Simulation summary

| Compound | Symmetry | System | Method | Volume per atom [A^3/atom] | experimental value |
|---|---|---|---|---|---|
| indium gallium phosphide (InGaP<sub>2</sub>) | P3m1 | biaxially strained by -1.5% in the (0001) plane | DFT-r2SCAN | 22 | - |
| D019 MgCd<sub>3</sub> | - | - | DFT-PBE | 22 | volume 21.22 Å³/atom (diffraction) |
| intermetallic In<sub>2</sub>Sn | Fm-3m | - | DFT-r2SCAN | 31 | - |
| intermetallic Co<sub>3</sub>Cu<sub>3</sub>Sn<sub>2</sub> | Pmm2 | -2.4% [100] uniaxial strain | DFT-PBEsol | 13 | - |
| hafnium rhodium germanide (HfRhGe) | P-62m | biaxially strained by +1% in the (0001) plane | DFT-r2SCAN | 16 | - |
| tantalum molybdenum carbide (Ta<sub>2</sub>MoC<sub>3</sub>) | C2/m | -0.75% [001] uniaxial strain | PET-OMat-S (machine-learned potential) | 11 | - |
| tantalum titanium silicide (TaTiSi<sub>2</sub>) | Cmmm | - | DFT-r2SCAN | 15 | - |
| rutile SnO<sub>2</sub> | P4<sub>2</sub>/mnm | +1% [001] uniaxial strain | SevenNet-l3i5+D3(BJ) (machine-learned potential) | 12 | unstrained SnO2 (P42/mnm): volume 11.92 Å³/atom (diffraction) |
| RuRh2CoAl4 | P4mm | - | MACE-MPA-0 (machine-learned potential) | 13 | - |
| Cu2AlGaO4 | P-3m1 | -1.6% biaxial strain in the (10-10) plane | SevenNet-l3i5 (machine-learned potential) | 11 | - |
| GaAlSb2 | P-4m2 | - | WC | 29 | - |
| Hf<sub>3</sub>GeO<sub>8</sub> | Pmm2 | - | MACE-MPA-0 (machine-learned potential) | 11 | - |